According to DFT (r2SCAN), zinc-blende SrO has a volume of 21.9 Å³/atom. Experimentally, SrO (Fm-3m) has a volume of 17.19 Å³/atom (298 K, diffraction). According to vdW-DF-cx, BiInCl₆ in R3̄ has a bulk modulus of 28 GPa. At the mBJ level, CaWSe₄ in I4₁/a shows an electron effective mass of 0.91 m_e. At the MACE-MPA-0 (machine-learned potential) level, Ge9Si2C in P3m1 shows a volume of 21.1 Å³/atom.